DFT results

According to HSE, RaSc2O4 [P2_1, monoclinic] has a formation enthalpy of -3.28 eV atom⁻¹.
According to r²SCAN, Fe3AlB4 [Pmmm, orthorhombic] has an incompressibility of 194 GPa.
At the r2SCAN+rVV10 level, UNF3 [R-3c, rhombohedral] shows a mean atomic volume of 11.9 Å³/atom.
According to r2SCAN+rVV10, SrSi(BO3)2 [R-3, rhombohedral] has a density of 3.84 g/cm³, an E_compound − E_competing phases of 79 meV atom⁻¹ and an E_coh per atom of 6.59 eV atom⁻¹.
At the r²SCAN level, the BiW2Se3SBr2Cl(001) surface [P-1, triclinic] shows a valence band maximum below the vacuum level of 5.24 eV.
At the r²SCAN level, PbZrO4 [P2/c, monoclinic] shows a formation enthalpy of -2.32 eV atom⁻¹.
At the an estimate of Ce³⁺'s light (PBEsol ΔSCF and a learned potential's force constants, scaled to measurement) level, BaSr(CN2)2 [P4/nbm, tetragonal] shows an estimated photon energy of 5d → 4f emission from trivalent cerium of 2.13 eV.
At the RPBE level, the Co4Ga3Ge(110) surface [Im-3m, cubic] shows an E_ad of H using RPBE of -0.24 eV, an E_ad of S using RPBE of -1.08 eV and a RPBE adsorption energy difference E_ads(H) − E_ads(S) of 0.84 eV.
According to optB86b-vdW, Cs2Li4O3 [I4/mmm, tetragonal] has a net spin moment of 0.00 μ_B/atom.
According to r²SCAN, the (011) surface of Mg2HgSn3I12 [P-1] has a γ_surf of 0.07 J/m².
At the derived from HSE06, and from the study of doping limits (r2SCAN+rVV10, against HSE06's band edges) level, LiAlSiTe2Se2 [C2] shows a Fermi energy range ΔE_F between the two doping limits of 1.07 eV.
At the r2SCAN+rVV10 level, Sc5ZrN4 [P2/m, monoclinic] shows a mean atomic volume of 14.2 Å³/atom.
According to r²SCAN, ScZr2VN4 [I4/mmm, tetragonal] has a mean atomic volume of 11.3 Å³/atom.
At the HSE level, Be2ReO(OH)N2 [Pmn2_1, orthorhombic] shows a theoretical smallest direct band-gap energy E_g,dir of 2.93 eV.
At the G₀W₀@r2SCAN (with r2SCAN's spin-orbit coupling added) level, LiTeO2Br [P2_1/m, monoclinic] shows a theoretical direct QP gap (G₀W₀+SOC) of 4.50 eV and a theoretical E_g,dir − E_g (G0W0+SOC) of 0.38 eV.
At the r²SCAN level, Sc3TaFe8 [P-4m2] shows an average energy of a set of vacancies of 3.10 eV.
According to r2SCAN+rVV10, InSb2Se3S3 [Cm, monoclinic] has a density of 5.14 g/cm³, an E_compound − E_competing phases of 84 meV atom⁻¹, an E_coh per atom of 3.15 eV atom⁻¹ and a density of states at the Fermi level of 0.25 per eV per atom.
According to r²SCAN, the YNiTl(311) surface [Pmma, orthorhombic] (no spin) has a γ_surf of 1.07 J/m².
According to r²SCAN, CuInGaO4 [P2_1/m, monoclinic] has a formation enthalpy of -1.60 eV atom⁻¹.
At the r²SCAN level, Bi2MgSe4 [Imma, orthorhombic] shows a formation enthalpy of -0.65 eV atom⁻¹.
At the r2SCAN+rVV10 level, Ba4Ir [I41/amd] shows a density of 5.26 g/cm³, an E_compound − E_competing phases of 25 meV atom⁻¹, an E_coh per atom of 3.43 eV atom⁻¹ and a density of states at the Fermi level of 0.88 per eV per atom.
At the r²SCAN level, Lu8Si4O19(O2) [P1, triclinic] shows a theoretical smallest direct band-gap energy E_g,dir of 4.50 eV.
At the a search for hops corrected in HSE06 (with a learned potential, which alone relaxed some or all structures) level, Ba2SrO3 [Immm] shows a copper interstitial migration energy along the most favorable pathway (HSE06) of 0.48 eV.
At the r2SCAN+rVV10 level, a neutral Ag vacancy in AgIn3Se5 [C222_1, orthorhombic] shows a change in total supercell magnetisation on introducing a vacancy of 0.00 Bohr magnetons.
At the r²SCAN level, ordered Ga0.875Al0.125P [F-43m, cubic] shows a net spin moment of 0.00 μ_B/atom.
At the r²SCAN level, Pb4TiO6 [Cc] shows a mean atomic volume of 19.0 Å³/atom.
According to r²SCAN, the (10-3) surface of LiMg4CoF12 [P21/m] has an E_ads of CO (this calculation's functional) of -0.43 eV and an intramolecular bond distance in adsorbed CO of 1.120 Å.
At the optB88-vdW level, the 2H-NbSe2(0001) surface [P6_3/mmc, hexagonal] shows a γ_surf of 0.23 J/m².
According to r²SCAN, the Zr12C8S5(0001) surface [R3m, rhombohedral] has a γ_surf of 0.05 J/m².
According to r²SCAN, KMo2O4 [P-1, triclinic] has a modulus of elasticity in shear of 47 GPa and a Young's modulus of elasticity of 122 GPa.
According to r²SCAN, the TiPt8(110) surface [I4/mmm, tetragonal] has a γ_surf of 1.90 J/m².
According to r²SCAN, NiMoN2 [P6_3/mmc, hexagonal] has a formation enthalpy of -0.33 eV atom⁻¹.